Computed values

Stillinger-Weber (force field) run on Zn3SeTe2 [C222] (remark: doubtful: it relaxed to a cell whose proportions differ from the given one's by over 8%; without LO-TO splitting) finished: highest Γ-point phonon frequency = 272 cm⁻¹
DFT (LDA) run on K2TaNbO6 [R3m] finished: volume = 12.4 Å³ per atom
DFT-PBEsol run on Ta2O5 [Pmm2] finished: directionally averaged hole effective mass (harmonic mean) = 1.839 m_e
DFT-PBE run on cubic BaZrO3, +2.4% biaxial strain parallel to (110) finished: lowest optical phonon frequency at Γ (imaginary shown as negative) = 29.47 cm⁻¹
B3LYP run on TiO2 [P42/nmc], using the ZrO2 cell parameters finished: calculated energy gap = 3.45 eV; vs observed: unstrained TiO2 (phase not stated): band gap 3.0 eV (bulk)
DFT-PBE run on L12 Pt3Sn, under 7.5 GPa (remark: without LO-TO splitting) finished: highest Γ-point phonon frequency = 180 cm⁻¹
WC run on Hf8C5 [R-3m] (remark: doubtful: it includes the strain energy of another functional's geometry) finished: E_form = -0.86 eV atom⁻¹
DFT-PBEsol run on InGa3As4 [Cc] finished: density = 5.347 g cm⁻³, mean distance to the closest neighbouring atom = 2.478 Å, a-axis length = 8.158 Å, b lattice parameter = 14.14 Å, c-axis length = 7.852 Å, conventional unit cell angle β = 121.2 deg
DFT-PBE run on EuPdPtAs2 [P4/nmm], (001) biaxial strain, ε∥ = +3%, ε⊥ = 0 (remark: doubtful) finished: D(E) averaged from about 0.2 eV below to about 0.2 eV above EF = 1.009 states/eV per atom, spin polarisation in the vicinity of the Fermi level = 52.82 %
DFT-PBE run on tetragonal LaOCl [P4/nmm], -1.5% biaxial strain in the (001) plane finished: lowest optical phonon frequency at Γ (imaginary shown as negative) = 109.9 cm⁻¹, average high-frequency dielectric constant = 4.295, orientationally averaged refractive index in the long-wavelength limit = 2.072, birefringence Δn (ne − no) = -0.065
SevenNet-l3i5 (machine-learned potential) run on Ni2ZrTiO6 [R3] finished: bulk modulus = 163 GPa
DFT-PBEsol run on MoSSe, atomically thin sheet (remark: doubtful) finished: ionisation energy = 5.31 eV
DFT-PBE run on PbNdZnTaO6 [F-43m] finished: highest spin moment of any atom = 2.978 μ_B
DFT-PBEsol run on ZrPt3Si3Ge [Pm] finished: D(E) averaged from about 0.2 eV below to about 0.2 eV above EF = 0.444 states/eV per atom
DFT-PBE run on InTe, atomically thin sheet finished: calculated lowest direct band-gap energy E_dir = 1.384 eV
PBE+U run on RbGd2Ag3Te5 [Cmcm] finished: a-axis length = 4.607 Å, b lattice parameter = 16.28 Å, c-axis length = 18.61 Å; vs observed: a = 4.548, b = 16.06, c = 18.417 Å (293 K, diffraction, on the paper's own axes)
DFT-PBEsol run on In2GeSiO7 [Cm] finished: E_form = -2.03 eV atom⁻¹
r²SCAN+D3(BJ) run on klockmannite CuSe [P63/mmc] finished: volume = 19.5 Å³ per atom; vs observed: volume 19.31 Å³/atom (diffraction)
DFT-r2SCAN run on IrNiSi2 [P4mm] finished: E_form = -0.48 eV atom⁻¹
SevenNet-0 (machine-learned potential) run on HfVTi2O8 [Cmmm], uniaxial strain ∥ [100]: -0.8% finished: volume = 11.1 Å³ per atom
DFT-PBE run on Ge3HfO8 [Immm], +1.5% strain along [010], no Poisson relaxation finished: calculated lowest direct band-gap energy E_dir = 1.551 eV
LAK run on LuNi4Sn [F-43m], +1% biaxial strain in the (001) plane finished: calculated energy gap = 0.00 eV
DFT (LDA) run on ScIn3O6 [R3], uniaxial strain ∥ [11-20]: +1% finished: calculated lowest direct band-gap energy E_dir = 2.362 eV
GFN1-xTB (tight binding) run on Ge3Si5 [Amm2] (remark: without LO-TO splitting) finished: highest Γ-point phonon frequency = 436 cm⁻¹